lithium yttrium rhodium antimonide (LiYRhSb) (space group F-43m, cubic) / GGA-PBEsol / elastic modulus C44: 68.91 GPa / Poisson's ratio ν_H in the Hill approximation: 0.276 / speed of sound (longitudinal, polycrystalline): 4.913 km/s / transverse sound velocity v_t of the polycrystalline aggregate: 2.731 km/s / elastic-constant Debye temperature T_D: 347.8 K
Cs2SnBr4I2 (space group I4/mmm) / GGA-PBEsol / lowest Γ-point phonon frequency excluding acoustic modes (imaginary reported as negative): 14.54 1/cm
Sr5CaCd4 (space group P4/mmm), -1% biaxial strain in the (001) plane / GGA-PBEsol / cell volume per atom: 33.9 Å^3/atom
HfS2 (hafnium disulfide), 2D form / MS2 / m_h* (harmonic average over directions): 0.268 mₑ
vanadium cobalt iridium silicide (V2CoIrSi2) (space group P-4m2, tetragonal), +2% uniaxial deformation along [110], cell otherwise fixed / PET-MAD-S 1.6 (machine-learned potential) / strain energy: 5.372 meV atom⁻¹ / stress along the uniaxial loading direction (positive for tension): 5.741 GPa
bismuth tin arsenide (Bi2Sn3As6) (space group R3m, rhombohedral) / MACE-MPA-0 (machine-learned potential) / cell volume per atom: 25.9 Å^3/atom
calcium zinc oxide (CaZn2O3) (space group Immm, orthorhombic) / SevenNet-l3i5 (machine-learned potential) / VRH shear modulus G: 47.05 GPa / isotropic Young's modulus in the Voigt–Reuss–Hill (VRH) scheme: 124.8 GPa / Poisson's ratio ν_H in the Hill approximation: 0.326 / speed of sound (longitudinal, polycrystalline): 5.996 km/s / transverse sound velocity v_t of the polycrystalline aggregate: 3.048 km/s / elastic-constant Debye temperature T_D: 444.7 K
CF4 (carbon tetrafluoride) (space group Fdd2, orthorhombic) / r2SCAN+D3(BJ) / cell volume per atom: 12.5 Å^3/atom; vs measured: CF4 (C2/c): volume 13.32 Å³/atom (diffraction)
Ti3NbCN2 (space group Imm2, orthorhombic) / PET-OMat-S (machine-learned potential) / E_f: -1.22 eV atom⁻¹
ordered Mg0.2Cd0.8S0.2Te0.8 (space group I-4m2, tetragonal) / SevenNet-l3i5 (machine-learned potential) / cell volume per atom: 33.7 Å^3/atom
ordered Ga0.5Al0.5Sb (space group Pmm2, orthorhombic) / LDA / conduction-band effective mass: 0.04 mₑ
Ti4VIn3 (space group I4/mmm) / LDA / mean density of states in a window of roughly ±0.2 eV centred on E_F: 0.638 states/eV per atom
Y-Co-Pt compound Y3Co7Pt2 (space group R-3m, rhombohedral) / r²SCAN / mean density of states in a window of roughly ±0.4 eV centred on E_F: 0.852 states/eV per atom / spin polarisation near the Fermi level: -56.08 % / maximum atom-resolved spin moment: 1.719 μ_B
Sc-Nb-Co compound ScNbCo4 (space group F-43m, cubic) / AM05 / mean density of states in a window of roughly ±0.2 eV centred on E_F: 1.297 states/eV per atom
Co3Ga2Ge (space group Cmmm), spins ferromagnetic / r²SCAN / mean density of states in a window of roughly ±0.4 eV centred on E_F: 0.365 states/eV per atom / spin polarisation near the Fermi level: 25.58 % / maximum atom-resolved spin moment: 0.733 μ_B
Fe6CGe2 (space group P-62m, hexagonal) / MACE-MPA-0 (machine-learned potential) (remark: without LO-TO splitting) / highest Γ-point phonon frequency: 466 1/cm